Calculated properties

the study of doping limits (r²SCAN+rVV10, against HSE06's band edges) gives Ge2LiN3 in Cmc21, No. 36 an n-type pinning energy below the CBM of 0.51 eV, a p-type dopability limit above the valence band edge of 1.54 eV and a larger of the n-type and p-type doping limits of 1.54 eV. HSE06 predicts that Ba8La15O32Sc in R-3m, No. 166 has a magnetic moment per atom of 0.00 μB/atom. r2SCAN predicts that a (112)-oriented surface of NbPV in Pnma, No. 62 has a surface formation energy of 2.07 J m-2. r2SCAN gives CoS8Ti4 in C2/m, No. 12 an average volume per atom of 17.7 Å^3/atom. r2SCAN gives CuGaSSe in I212121, No. 24 (remark: no self-trapped carrier was found) a self-trapping energy E_ST of a hole of 0.00 eV. r2SCAN gives the (102) surface of HfGeTe3 in Pnma a surface formation energy of 0.07 J m-2. r2SCAN predicts that Ru63Rh in Fmm2 has a bulk modulus B_0 of 339 GPa. r²SCAN+D4 gives AsSb2Te2 in C2/m, No. 12 an average volume per atom of 30.9 Å^3/atom. first-order quasi-harmonic phonons in HSE06 (with r²SCAN's k-mesh correction) gives beta-gallium oxide in C2/m, No. 12 a HSE06 equilibrium volume at 300 K with phonon contributions of 10.63 Å^3/atom and a proportion of the positive thermal expansion contribution cancelled by negative-Grüneisen phonons at 300 K in HSE06 of 3 %. As measured, Ga2O3 (C2/m) has a volume of 10.44 Å³/atom (273 K, diffraction). HSE06, as a correction to r²SCAN+rVV10 predicts that the (001) surface of Cu2Al2TeS3 in C2 has an ionization energy (HSE06) of 6.07 eV and an EA (HSE06) of 3.69 eV. r2SCAN gives a (11-1)-oriented surface of Cs12Hg12InSb11Se36 in Cm, No. 8 a surface formation energy of 0.14 J m-2. r²SCAN+rVV10 gives anti-CdI2-type tantalum hemicarbide a bulk modulus B_0 of 278 GPa. G0W0 from r²SCAN gives SbSe2 in C2/m, No. 12 (atoms: as cut) a calculated QP gap at the G0W0 level of 1.02 eV. r²SCAN+rVV10 predicts that Cu3Mn3Te8 in R-3m, No. 166 has a lowest E_f (antisite pair) of 0.11 eV. r²SCAN+rVV10 predicts that Y2AlTe in Cmcm has an enthalpy of formation of -1.07 eV/atom. r²SCAN+rVV10 predicts that tin diselenide in Fdd2, No. 43 has a magnetic moment per atom of 0.00 μB/atom.